DFT results

hexagonal gallium phosphide, -0.75% biaxial strain in the (0001) plane by PET-OMAD-S (machine-learned potential) → volume 19.9 Å³/atom [experiment: unstrained GaP (F-43m): volume 20.24 Å³/atom (diffraction)]
wurtzite magnesium oxide by r²SCAN → volume 11.8 Å³/atom [experiment: MgO (Fm-3m): volume 9.33 Å³/atom (diffraction)]
ZrWO5 in Pmn21 by GGA-PBE → volume 14.7 Å³/atom
Tl2TaNbS5O in Pmmm, orthorhombic, at 3 GPa by GGA-PBEsol → volume 20.2 Å³/atom
La2NiZnS6 in R-3, rhombohedral, at 4 GPa by BLYP → volume 20.6 Å³/atom
BiRuO3 in P4mm, tetragonal by GGA-PBEsol → volume 12.5 Å³/atom
alpha-tin monosulfide by rVV10 → volume 26.0 Å³/atom [experiment: volume 24.54 Å³/atom (diffraction)]
SnSSe in P3m1 by PBE+D3(BJ) → volume 23.9 Å³/atom
GeSiO4 in Cmmm by GGA-PBE → volume 8.9 Å³/atom
FePdAs2Se2 in P21, monoclinic, at 10 GPa by DFT-LDA → volume 15.7 Å³/atom
SnHgSeTe in P4/mmm, tetragonal by GGA-PBEsol → volume 26.9 Å³/atom
Cs2CdHgH6 in Fm-3m, cubic by GGA-PBE → volume 16.3 Å³/atom